DFT-r2SCAN run on Fe3NiP2 (P-62m), (10-11) surface finished: work function = 4.5 eV
Boltzmann equation in PBEsol run on tetragonal Ti5SnSb2 (#140), temperature: 300 finished: average fractional linewidth Γ/ω at T = 300 K from the phonon BTE with PBEsol force constants = 1.95 %, interband tunnelling share of κ_lat at 300 K (Boltzmann equation, PBEsol functional) = 8.74 %
r2SCAN+rVV10 run on K3GeTe3 (C2/c) finished: cell volume per atom = 37 Å3/atom [measured: volume = 37.66 Å³/atom (diffraction)]
DFT-r2SCAN run on tetragonal NbSiO4 (#141) finished: largest site-resolved magnetic moment = 0.54 μB, spontaneous magnetization = 0.00 T, energy by which FM order is favored over the best competing order = -13 meV per magnetic atom
DFT-HSE06 run on orthorhombic sodium magnesium hydride (#62) finished: calculated minimum vertical gap between the valence and conduction bands = 4.56 eV
DFT-r2SCAN run on orthorhombic GaAl2N3 (#36) finished: electronic dielectric permittivity εel (r2SCAN meta-GGA) = 4.57
DFT-r2SCAN run on andalusite (Al2SiO5) finished: magnetic moment per atom = 0.0 μ_B/atom
PBEsol+DMFT at 600 K with a fixed double counting, paramagnetic run on rhombohedral FeCo (#166), double counting: fixed, bands: pbesol, kelvin: 600 finished: PM-state E_gap (DMFT) = 0.0 eV, largest persistent on-site moment along one axis in the paramagnetic DMFT solution = 1.95 μB, maximum DMFT instantaneous local moment √⟨m_z²⟩ = 2.46 μB [measured: FeCo (phase not stated): band gap = 0 eV (metallic, no gap)]
DFT-r2SCAN run on ZrTi2Ni (Cmcm), (131) surface, no spin finished: surface energy σ = 2.2 J/m^2
DFT-r2SCAN run on Fe3Sn2Ge3 (P-1) finished: density ρ = 7.42 g/cm3, E_compound − E_competing phases = 278 meV/atom, cohesion energy = 3.78 eV per atom, density of states at the Fermi energy = 0.46 per eV per atom
a fit to the RPA's screening (on r2SCAN's bands) run on trigonal LuSnSbO6 (#149) finished: screening parameter μ = 1.45 Å⁻¹
DFT-r2SCAN run on (10-12)-oriented trigonal La2GdO3 surface (#164) finished: surface energy σ = 0.9 J/m^2
Slack's formula on r2SCAN's elastic constants run on SrGeTeO6 (P312) finished: κL (Slack, 300 K) = 7.6 W/m·K
r2SCAN+U run on Mg14ZnMnO16 (P4/mmm) finished: E_form = -2.9 eV per atom
AFQMC on cohesion (against r2SCAN) run on tetragonal LiBeP (#129) finished: AFQMC correction to the cohesive energy = -0.02 eV per atom
DFT-HSE06 run on corundum-type V2O3 (R-3c) (remark: the magnetic order is undecided) finished: largest site-resolved magnetic moment = 1.48 μB, spontaneous magnetization = 0.00 T, energy by which FM order is favored over the best competing order = -26 meV per magnetic atom [measured: ordered moment = 1.2 μB (for V)]